First-principles data

crystal & space group & expt. & method & theoretical lowest direct band-gap energy E_dir [eV] \\
\hline
CsInCl3 & R-3 & CsInCl3 (charge-ordered distorted double perovskite, I4/m): optical gap = 2.9 eV (300 K, optical absorbance in diamond anvil cell) & r2SCANh & 2.743 \\